{"formula": "strontium calcium titanium oxide (SrCaTi2O6)", "sg": "#121", "xc": "LDA+U", "calculated minimum vertical band gap [eV]": 2.419}
{"formula": "(11-20) LaTlSSe surface", "sg": "#160", "case": "4.3 Å film", "xc": "HSE06", "calculated minimum vertical band gap [eV]": 3.167}
{"formula": "(101) Tl2SeI4 surface", "sg": "#139", "case": "11.7 Å film", "xc": "r²SCAN", "calculated minimum vertical band gap [eV]": 1.531}
{"formula": "Pb3Se2Te", "sg": "#10", "xc": "HSE06", "calculated minimum vertical band gap [eV]": 0.622}
{"formula": "potassium zirconium fluoride (K2ZrF6)", "sg": "#15", "case": "(010) surface, 11.4 Å film", "xc": "HSE06", "calculated minimum vertical band gap [eV]": 7.944}
{"formula": "(101) NaAlPo2 surface", "sg": "#140", "case": "8.0 Å film", "xc": "HSE06", "calculated minimum vertical band gap [eV]": 1.910}
{"formula": "Hf2SSe3", "sg": "Pmn21", "case": "sheet, 2 layers", "xc": "HSE06+D3", "calculated minimum vertical band gap [eV]": 1.361, "direction-averaged hole mass mh (harmonic mean) [m_0]": 0.205, "expt.": "bulk Hf2SSe3 (alloy, P-3m1): band gap 1.35 eV (300 K, optical absorption edge)"}
{"formula": "uranium bismuth oxide (UBi2O6)", "sg": "#164", "case": "(11-20) surface, 5.8 Å film", "xc": "HSEsol", "calculated minimum vertical band gap [eV]": 3.580}
{"formula": "silver aluminum sulfide (AgAlS2)", "sg": "#33", "case": "(010) surface, 3.9 Å film", "xc": "HSE06", "calculated minimum vertical band gap [eV]": 3.951, "expt.": "bulk AgAlS2 (chalcopyrite, I-42d): band gap 3.13 eV"}
{"formula": "(101) Rb2TeAt6 surface", "sg": "#87", "case": "20.2 Å film", "xc": "PBEsol", "calculated minimum vertical band gap [eV]": 1.145}
{"formula": "cesium potassium cadmium phosphide (CsKCd2P2)", "sg": "#164", "xc": "HSE06", "calculated minimum vertical band gap [eV]": 1.006}
{"formula": "indium bromide (InBr3)", "sg": "#12", "case": "2D slab, 2 layers", "xc": "GW (G0W0@PBEsol)", "calculated minimum vertical band gap [eV]": 5.023}